monoclinic Ir2Si3Ge (No. 6) was studied in r²SCAN, where its atomic volume equals 16.0 Å3/atom.
Within r²SCAN+D3(BJ), rhombohedral As4Se3 (No. 166) (at 6 GPa) is found to have an atomic volume of 20.3 Å3/atom.
trigonal Ti2V4CN5 (No. 156) was studied in HSE06, where its atomic volume equals 8.9 Å3/atom.
Within PBEsol, orthorhombic BaIn2S2Se2 (No. 66) is found to have an atomic volume of 29.0 Å3/atom.
Within MACE-MPA-0 (machine-learned potential), osbornite (TiN) is found to have an atomic volume of 9.5 Å3/atom. Measurements on TiN (Fm-3m) find a volume of 9.51 Å³/atom (diffraction).
orthorhombic AlB2N3 (No. 44) (at 10 GPa) was studied in r²SCAN, where its atomic volume equals 7.0 Å3/atom.
cubic Nb6MoPt (No. 200) was studied in vdW-DF-cx, where its atomic volume equals 17.1 Å3/atom.
Within HISS, monoclinic LaAlSeS (No. 6) (+0.8% biaxial strain in the (001) plane) is found to have an atomic volume of 23.9 Å3/atom.
Within PBEsol, rhombohedral KNa2Au3SbAs (No. 160) is found to have an atomic volume of 24.5 Å3/atom.
monoclinic VNbGe4 (No. 12) was studied in HSE06, where its atomic volume equals 15.2 Å3/atom.
InBPSb (Pmm2) was studied in PET-OMAD-S (machine-learned potential), where its atomic volume equals 20.5 Å3/atom.
orthorhombic In3AlAs2Sb2 (No. 35) was studied in PET-OMAD-S (machine-learned potential), where its atomic volume equals 29.9 Å3/atom.
Within r²SCAN, trigonal ZnNbF6 (No. 149) is found to have an atomic volume of 12.8 Å3/atom.
tetragonal Re2Al (No. 139) was studied in MACE-MPA-0 (machine-learned potential), where its atomic volume equals 14.3 Å3/atom.
L12 Ni3Sn (No. 221) was studied in PET-OMat-S (machine-learned potential), where its atomic volume equals 12.9 Å3/atom. In the lab, it shows a volume of 13.03 Å³/atom (diffraction).
tetragonal ZrTiClF5 (No. 107) was studied in HSE06 (remark: not the ground state), where its atomic volume equals 19.4 Å3/atom.